Calculations on a (0001)-oriented surface of AlLu4N3 (space group No. 194) with DFT (r2SCAN) yield a γ_surf of 1.69 J/m². With DFT (r2SCAN), we obtain for a (130)-oriented surface of SnZr3N (space group No. 63) (remark: on (130), with the saddle 0.69 eV below the gas) a r2SCAN H2O(g) dissociative chemisorption barrier of 0.00 eV. Calculations on a Si-for-B substitution (Si_{B}) in NaB3 (space group No. 127) with a hydrogen-like model (on r²SCAN's band mass) (remark: a hydrogen-like estimate) yield a donor ionization energy of 0.09 eV and an ionisation energy of the defect's deepest level with respect to the closer band edge of 0.09 eV. Experimentally, GaCd2AgS4 (Pmn21) has a band gap of 2.28 eV (single crystal, 297 K, optical absorption edge), an optical gap of 2.15 eV (orthorhombic, 300 K) and a density of 4.726 g/cm³ (orthorhombic, X-ray density). With r²SCANh, we obtain for GaCd2AgS4 (space group No. 31) a calculated smallest valence-to-conduction band separation at the same k-point of 2.24 eV, a bandgap calculated with spin–orbit coupling (SOC) of 2.23 eV, a density of 4.70 g/cc and a ΔE vs. competing phases of -1 meV per atom.